Computed values

When orthorhombic (NH4)2S2O5 (Pnma, no. 62) is calculated with r2SCAN+rVV10, the V/N is 9 Å^3/atom. Measurements on it find a volume of 9.61 Å³/atom (diffraction).
When cubic TiFeCoGa (F-43m, no. 216) is calculated with DFT-r2SCAN, the V/N is 12 Å^3/atom.
When tetragonal Sr5Pb3 (I4/mcm, no. 140) is calculated with DFT-r2SCAN, the V/N is 39 Å^3/atom.
When rhombohedral K3PbNp3S8 (R-3m, no. 166) is calculated with r2SCAN+rVV10, the V/N is 28 Å^3/atom.
When hexagonal YCu2Al3 (P6/mmm, no. 191) is calculated with DFT-r2SCAN, the V/N is 16 Å^3/atom.
When tetragonal Er2MgGe2 (P4/mbm, no. 127) is calculated with DFT-r2SCAN, the V/N is 22 Å^3/atom.
When hexagonal TiCrSi (P-62m, no. 189) is calculated with DFT-r2SCAN, the V/N is 14 Å^3/atom.
We ran r2SCAN+rVV10 on monoclinic RbK2BAs2 (C2/c, no. 15) and found that its V/N is 32 Å^3/atom.
When orthorhombic YPdSn3 (Cmmm, no. 65) is calculated with DFT-r2SCAN, the V/N is 25 Å^3/atom.
When monoclinic KCuMgSe2 (P2/c, no. 13) is calculated with r2SCAN+rVV10, the V/N is 25 Å^3/atom.
We ran r2SCAN+U+rVV10 on cubic Tl2NiBr6 (Fm-3m, no. 225) and found that its V/N is 28 Å^3/atom.
We ran r2SCAN+rVV10 on orthorhombic La3ScSe4 (Cmmm, no. 65) and found that its V/N is 26 Å^3/atom.
We ran DFT-r2SCAN on orthorhombic RbPb2YF8 (Pmmm, no. 47) and found that its V/N is 17 Å^3/atom.
We ran r2SCAN+rVV10 on orthorhombic In2SnAs3 (Imm2, no. 44) and found that its V/N is 28 Å^3/atom.
When trigonal RbKNbF6 (P-31c, no. 163) is calculated with DFT-r2SCAN, the V/N is 20 Å^3/atom.
We ran DFT-r2SCAN on monoclinic samarium orthophosphate and found that its V/N is 12 Å^3/atom. In experiments on it, the volume is 11.85 Å³/atom (diffraction).